Computed values

Pd3AuSn2 (P-3m1)
functional: PET-OMat-S (machine-learned potential)
atomic volume: 17.8 Å3/atom

Ni<sub>3</sub>Cu<sub>3</sub>Sn<sub>2</sub> (Pm), -3% axial strain in the [001] direction
functional: PBE
d<sub>max</sub> from Sn to its first coordination shell: 2.776 Å
average lateral strain: 0.977 %

Ca<sub>2</sub>ScNbO<sub>6</sub> (Pmm2)
functional: PBEsol
remark: doubtful
effective mass of electrons: 0.96 m_0

HfSi<sub>5</sub>N<sub>8</sub> (Pm)
functional: PBE
average distance from the Hf site to its 4 nearest neighbors: 1.983 Å

C1b MnPtSn
functional: r2SCAN
electronic density of states near the Fermi level (within about 0.2 eV): 0.545 states/eV per atom
mean Fermi speed: 6.808 10⁵ m/s
spin polarisation near the Fermi level: -22.74 %
highest spin magnetic moment among all atomic sites: 4.083 Bohr magnetons
measured: ordered moment 3.52 μB (cubic half-Heusler, for Mn, 2 K, powder neutron diffraction)

RuNi (Cmmm)
functional: PBE
mass per unit volume: 10.41 g cm⁻³
mean NN distance: 2.556 Å
cell parameter a: 2.698 Å
b lattice parameter: 4.351 Å
c-axis lattice parameter: 4.341 Å
average distance from the Ni site to its 14 nearest neighbors: 2.725 Å

ordered In<sub>0.5</sub>Sc<sub>0.25</sub>Al<sub>0.25</sub>N (Cm), +2% axial strain in the [100] direction
functional: AM05
atomic volume: 13.9 Å3/atom

Si<sub>2</sub>CGe (P-4m2), under biaxial strain of -2% in the (001) plane
functional: SCAN
electronic density of states near the Fermi level (within about 0.2 eV): 0.219 states/eV per atom

SnBr<sub>4</sub> (P-43m)
functional: r2SCAN+D3(BJ)
modulus of rigidity (Hill average): 4.07 GPa
Hill Young's modulus E<sub>H</sub>: 9.95 GPa
C<sub>11</sub>: 10.46 GPa
C<sub>12</sub>: 3.70 GPa
C<sub>44</sub>: 4.61 GPa

Hf<sub>2</sub>TaC<sub>3</sub> (P-3m1)
functional: WC
theoretical electronic band gap: 0.00 eV

TaNbSe8 (P422), +2.4% biaxial strain in the (001) plane
functional: SCAN
electronic density of states near the Fermi level (within about 0.2 eV): 0.258 states/eV per atom

BaNi2Sn2 (P21/m)
functional: PBE
highest spin magnetic moment among all atomic sites: 0.000 Bohr magnetons

MgNbOs<sub>2</sub>C<sub>4</sub> (P4mm)
functional: PET-OMat-S (machine-learned potential)
E<sub>f</sub>: 0.50 eV per atom

Pb<sub>3</sub>GeSn<sub>2</sub> (Imm2)
functional: SevenNet-0 (machine-learned potential)
remark: doubtful: it relaxed to a cell whose proportions differ from the given one's by over 8%
lowest zone-centre optic mode frequency (negative when imaginary): 14.19 cm^-1

Sc2InAlN4 (Pmmm), +1.5% biaxial strain in the (001) plane
functional: PBEsol
hole effective mass (harmonic mean over directions): 0.308 m_0
energy relative to the unstrained structure: 6.746 meV/atom
mean in-plane normal stress in the tension-positive convention: 6.726 GPa

AgIn (C2/m), under biaxial strain of +3% in the (001) plane
functional: r2SCAN
remark: without LO-TO splitting
top zone-centre optical mode: 156 cm^-1

Rb<sub>2</sub>CrF<sub>6</sub> (Fm-3m), under biaxial strain of +1% in the (001) plane
functional: PBEsol
mass per unit volume: 3.652 g cm⁻³
mean NN distance: 2.092 Å
minimum first-shell coordination distance d<sub>min</sub> of Rb: 3.008 Å
d<sub>max</sub> from Rb to its first coordination shell: 3.036 Å
perpendicular strain ε<sub>⊥</sub> along the (001) normal: -1.107 %

ordered In<sub>0.4</sub>Ga<sub>0.6</sub>Sb<sub>0.2</sub>As<sub>0.8</sub> (R3m)
functional: PBEsol
atomic volume: 26.1 Å3/atom

SnSi3 (P-4m2), -3% biaxial strain in the (001) plane
functional: PET-OMat-S (machine-learned potential)
energy relative to the unstrained structure: 16.03 meV/atom
mean in-plane normal stress in the tension-positive convention: -3.785 GPa

Mo2SSe2Te (P3m1), +1.5% biaxial strain in the (0001) plane
functional: HSE06@PBE
theoretical direct band gap: 1.848 eV

BaCa2Ti3O9 (Cmmm)
functional: r2SCAN
E<sub>f</sub>: -3.43 eV per atom

La<sub>4</sub>P<sub>2</sub>O<sub>3</sub> (P-6m2)
functional: PBE
E<sub>f</sub>: -2.39 eV per atom

Sn3GeO4 (C2/m)
functional: LDA
hole effective mass (harmonic mean over directions): 1.503 m_0

EuBi2S4 (Pnma)
functional: PBE+U
highest spin magnetic moment among all atomic sites: 6.730 Bohr magnetons